Within DFT-PBEsol, titanium nitride is found to have a volume of 9.3 Å³/atom. Experimentally, TiN (Fm-3m) has a volume of 9.51 Å³/atom (diffraction). Within HSE06@PBE, Mg<sub>3</sub>Cd<sub>3</sub>Zn<sub>2</sub>S<sub>8</sub> (C2/m, monoclinic) (external pressure of 4.5 GPa) is found to have a calculated band-gap energy of 1.74 eV. Within SevenNet-0 (machine-learned potential), Pr2O3 (P-3m1) (+1% uniaxial strain along [0001]) is found to have a volume of 16.2 Å³/atom. Measurements on unstrained Pr2O3 (P321) find a volume of 15.40 Å³/atom (diffraction). Within DFT-PBEsol, LiNb<sub>2</sub>O<sub>5</sub> (Cmmm, orthorhombic) is found to have a Debye temperature Θ<sub>D</sub> from the average sound velocity of 593.6 K.